When CoPt3Fe4 (C2/m) is calculated with DFT-PBEsol, the net moment is 1.69 μB per atom.
We ran DFT (r2SCAN) on Mn2Fe3Pt2Ni (Pmm2) (at 6 GPa) (remark: not the ground state) and found that its longest distance from Fe to its first shell of neighbours is 2.811 Å and its change in volume is -3.436 %.
When AsIn2AlO6 (No. 146) is calculated with AM05, the calculated band gap is 1.98 eV.
When ZrSnS2Se2 (No. 8) is calculated with DFT (r2SCAN), the lattice constant a is 13.14 Å, the lattice constant b is 7.562 Å, the lattice constant c is 7.509 Å, the density is 4.670 g/cm³, the mean distance to the nearest neighbour is 2.592 Å and the β of the conventional cell is 124.5 °.
We ran DFT-PBEsol on SnPt2SeS2 (No. 12) and found that its density of states within about 0.4 eV of the Fermi level is 0.331 states/eV per atom.
We ran HSE06+D3(BJ) on Ga3AlSe3S (No. 156) (4.5 GPa) and found that its calculated smallest direct gap is 2.364 eV and its median energy of the optical transitions is 6.068 eV.
When La3Cu2Ge4 (No. 12) is calculated with DFT (r2SCAN), the energy of formation is -0.83 eV per atom.
We ran DFT-PBEsol on AgCu5 (P2/m) and found that its density is 9.581 g/cm³, its mean distance to the nearest neighbour is 2.518 Å, its lattice constant a is 4.452 Å, its lattice constant b is 2.632 Å, its lattice constant c is 6.297 Å and its β of the conventional cell is 91.54 °.
When Ruddlesden-Popper strontium orthostannate (No. 139) (uniaxial [110] strain of -1%) is calculated with rigid-ion Morse (force field), the energy relative to the unstrained cell is 0.776 meV/atom and the uniaxial stress, positive in tension is -1.665 GPa.
We ran SevenNet-0 (machine-learned potential) on BaZn3Si (No. 129) (remark: doubtful: it relaxed to a cell whose proportions differ from the given one's by over 8%) and found that its shear modulus (Hill average) is 11.72 GPa, its Young's modulus (Hill average) is 32.02 GPa, its elastic constant C11 is 47.68 GPa, its elastic constant C12 is 31.24 GPa, its elastic constant C13 is 36.71 GPa and its elastic constant C33 is 61.48 GPa.
When LuVNO (No. 123) (biaxial ε∥ = +4.5%, (001) plane) is calculated with hybrid DFT (HSE06), the volume is 12.8 Å³ per atom.
When Rh7Sn3 (C2/m) (at 3 GPa) is calculated with DFT (r2SCAN), the lattice constant a is 14.20 Å, the lattice constant b is 4.029 Å, the lattice constant c is 5.550 Å, the density is 11.69 g/cm³, the mean distance to the nearest neighbour is 2.690 Å and the shortest distance from Rh to its first shell of neighbours is 2.624 Å.
We ran DFT (r2SCAN) on NaGaCr2O8 (No. 12) (biaxial ε∥ = +2.4%, (100) plane) (remark: doubtful) and found that its hole mass (harmonic mean over directions) is 2.188 m_e.
We ran DFT-PBEsol on Mn5Ga (No. 65) (biaxial ε∥ = -0.5%, (001) plane) and found that its volume is 11.0 Å³ per atom.
We ran DFT-PBEsol on lead carbonate (No. 59) and found that its mean electron mass is 1.73 electron masses.
We ran MS-B86bl on Hf5Hg4Al (No. 123) and found that its density of states within about 0.2 eV of the Fermi level is 0.823 states/eV per atom.
We ran PBEsol+D3(BJ) on Sr2SI2 (P-3m1) and found that its calculated smallest direct gap is 3.162 eV.
When Ca4Mn3Zn (No. 25) (3 GPa) is calculated with DFT-PBEsol, the volume is 22.9 Å³ per atom.
We ran r2SCAN-L on C15 ZrCo2 (Fd-3m) and found that its volume is 13.5 Å³ per atom. Measurements on it find a volume of 13.89 Å³/atom (diffraction).
When Mo3Pd2 (No. 139) is calculated with DFT (LDA), the calculated band gap is 0.00 eV.
When Pb4Zn4Se7Te (No. 156) is calculated with DFT (r2SCAN), the energy of formation is -0.58 eV per atom.
We ran rev-vdW-DF2 on Mn3Si (Pm-3n) and found that its volume is 10.8 Å³ per atom. When Mn3Si (Fm-3m) is measured, the volume is 11.67 Å³/atom (diffraction).
When TiCo7 (No. 225) is calculated with PBEsol+DMFT, the largest lasting moment of a d shell in the paramagnet is 0.501 μB, the largest instantaneous moment of a d shell is 1.617 μB and the mass enhancement of the quasiparticles is 1.786.
When Ca5TaSb3O15 (No. 156) is calculated with MACE-MPA-0 (machine-learned potential) (remark: without LO-TO splitting), the top optical phonon is 833 cm⁻¹.
We ran r2SCAN+D3(BJ)-ATM on YbPd2Pt (No. 123) (biaxial ε∥ = -0.8%, (001) plane) and found that its volume is 16.6 Å³ per atom.
When BaSe2S (No. 113) is calculated with MACE-MPA-0 (machine-learned potential), the lowest optical phonon at the zone centre (negative if imaginary) is 39.41 cm⁻¹.
We ran DFT-PBEsol on LaRuIrAsP (No. 44) and found that its volume is 18.1 Å³ per atom.
When In3Al2B3P8 (No. 16) is calculated with MS2, the hole mass (harmonic mean over directions) is 0.287 m_e.
We ran M06-SX on AuPTe (No. 8) (uniaxial [010] strain of +2.4%) and found that its density of states within about 0.2 eV of the Fermi level is 0.184 states/eV per atom.
We ran TASK on Sr3TiFe2O9 (No. 123) (uniaxial [110] strain of +0.8%) and found that its net moment is 0.53 μB per atom.
When Ti6In2O (No. 225) is calculated with DFT (LDA) (remark: doubtful: the gap is so narrow that the bands may be crossed or inverted), the calculated band gap is 0.11 eV.
When MgSnSTe (Amm2) is calculated with DFT (LDA), the density of states within about 0.2 eV of the Fermi level is 0.042 states/eV per atom.